DFT results

Within LAK, Lu2AlNbO7 (Cm, No. 8) (+0.8% biaxial strain in the (001) plane) is found to have a theoretical minimum direct energy gap of 4.364 eV.

Ba10N4SeS3 (P1, No. 1) was studied in r²SCAN, where its bulk elastic modulus equals 32 GPa.

iridium dioxide (Pa-3, No. 205) was studied in r²SCAN, where its average volume per atom equals 9.8 Å³ per atom. In experiments on IrO2 (P42/mnm), the volume is 10.68 Å³/atom (diffraction).

Within r²SCAN, Nb3Au2 (I4/mmm, No. 139) is found to have an a-axis lattice constant of 3.401 Å, a cell parameter along the c axis of 15.29 Å, a calculated density of 12.63 g/cm^3 and a mean distance to the closest neighbouring atom of 2.844 Å. Experiment gives Nb3Au2 (I4/mmm) a = 3.38, c = 15.18 Å (diffraction).

silver(I) perrhenate (I4_1cd, No. 110) was studied in GGA-PBEsol, where its elastic stiffness coefficient c33 equals 82.97 GPa, its elastic stiffness coefficient c44 equals 7.83 GPa, its VRH Poisson's ratio equals 0.387, its polycrystalline longitudinal elastic wave velocity vl equals 2.562 km/s, its transverse acoustic velocity vT in polycrystalline form equals 1.099 km/s and its Debye temperature derived from elastic moduli equals 144.6 K.

Ir2PtGa3 (P4/mmm, No. 123) was studied in r²SCAN, where its ΔEf equals -0.44 eV per atom.

Within vdW-DF-C09, MnAu4Mg3 (I4/mmm) is found to have a total magnetic moment per atom of 0.50 Bohr magnetons per atom.

Sr2IrPtSi2 (P-4m2) (+1.8% shear strain between [100] and [001]) was studied in HSE, where its near-Fermi-level density of states (DOS, window half-width ≈ 0.2 eV) equals 0.255 states/eV per atom.

Sr4ZnCdSn4O2S12 (P-4, No. 81) (on the lattice of Sr4ZnCdGe4O2S12) was studied in GGA-PBEsol, where its G_Hill equals 19.33 GPa, its aggregate Young's modulus Y (VRH) equals 52.40 GPa, its elastic stiffness coefficient c11 equals 86.16 GPa, its elastic stiffness coefficient c12 equals 52.81 GPa and its elastic stiffness coefficient c13 equals 40.82 GPa.

Within GGA-PBEsol, InN (R3m) is found to have a theoretical band-gap energy of 0.00 eV. As measured, InN (phase not stated) has a band gap of 0.7 eV (approximate, revised value).

Within MS1, Pb2ZrO4 (I4/mmm) (on the lattice of Ba2ZrO4) is found to have a theoretical minimum direct energy gap of 2.014 eV.

Within BEEF-vdW, CoGe2 (C2/m) (+2% biaxial strain in the (001) plane) is found to have a near-Fermi-level density of states (DOS, window half-width ≈ 0.2 eV) of 0.541 states/eV per atom.

A 2D form of In3GaTe4 (+1.5% uniaxial strain along a shortest lattice vector, other dimensions held) was studied in GGA-PBEsol, where its strain energy Es equals 1.226 meV atom⁻¹ and its in-plane uniaxial stress (+ tensile, − compressive) equals 0.695 N/m.

C6H10Cl4N4Sn (P-1) was studied in HSE06+D3(BJ), where its theoretical band-gap energy equals 2.47 eV.

Within r2SCAN+D3(BJ), MgAg2MoSe4 (I-4) (remark: not the ground state; doubtful) is found to have a CBM effective mass of 1.11 m0.

Ba2TiO3H (Immm) was studied in SevenNet-l3i5 (machine-learned potential), where its Debye temperature derived from elastic moduli equals 353.2 K.

RuCo3Ag (R3m, No. 160) (at 4 GPa) was studied in r²SCAN, where its total magnetic moment per atom equals 1.32 Bohr magnetons per atom.

Within GGA-PBEsol, Sr2RuPbO6 (P4/mmm, No. 123) is found to have a ΔEf of -1.74 eV per atom.

Within BEEF-vdW, niobium diarsenide (C2/m, No. 12) (+1.2% biaxial strain in the (001) plane) is found to have an average volume per atom of 18.9 Å³ per atom. When unstrained NbAs2 (C2/m) is measured, the volume is 18.01 Å³/atom (295 K, diffraction).

Sc6WO12 (R-3, No. 148) (+1.2% biaxial strain in the (0001) plane) was studied in HSE, where its theoretical band-gap energy equals 4.70 eV.

Within PET-OMat-S (machine-learned potential), InBN2 (P3m1, No. 156) is found to have a ΔEf of 0.14 eV per atom.

TaTiSi4 (P2/c, No. 13) (+0.75% biaxial strain in the (100) plane) was studied in PET-OMat-S (machine-learned potential), where its average volume per atom equals 14.6 Å³ per atom.

LaSrO2Br (I4mm, No. 107) was studied in revTPSS, where its ΔEf equals -2.95 eV per atom.

Mn2FeAs (F-43m, No. 216) (+1% biaxial strain in the (110) plane) was studied in GGA-PBEsol, where its orbital moment of the most magnetic element equals 0.015 Bohr magnetons, its strain energy Es equals 2.566 meV atom⁻¹ and its mean in-plane stress (negative in compression) equals 3.667 GPa.

scandium monoselenide (P6_3/mmc, No. 194) was studied in GGA-PBEsol, where its theoretical band-gap energy equals 0.00 eV.

Within GGA-PBEsol, MnNi2Co3 (C2/m, No. 12) is found to have a ΔEf of 0.06 eV per atom.

TiNi7 (P-6m2, No. 187) was studied in DFT-LDA, where its spin polarization near EF equals -31.90 % and its largest on-site spin moment equals 0.226 Bohr magnetons.

vanadium(II) sulfide (Pnma, No. 62) (-1.6% uniaxial strain along [100]) was studied in GGA-PBEsol, where its average volume per atom equals 13.0 Å³ per atom. As measured, unstrained VS (Pnma) has a volume of 14.11 Å³/atom (diffraction).

TaIrCo4 (F-43m, No. 216) (-1.5% biaxial strain in the (001) plane) was studied in r²SCAN (remark: doubtful), where its orbital moment of the most magnetic element equals 0.069 Bohr magnetons, its strain energy Es equals 6.834 meV atom⁻¹ and its mean in-plane stress (negative in compression) equals -5.988 GPa.

Within TASK, Sb6WO12 (R-3, No. 148) is found to have a theoretical band-gap energy of 3.51 eV.

Ir2Cu2Al3 (I4mm, No. 107) was studied in PET-OMat-S (machine-learned potential), where its ΔEf equals -0.53 eV per atom.

Within r²SCAN, Cd3SeTe2 (Immm, No. 71) is found to have a theoretical band-gap energy of 0.00 eV.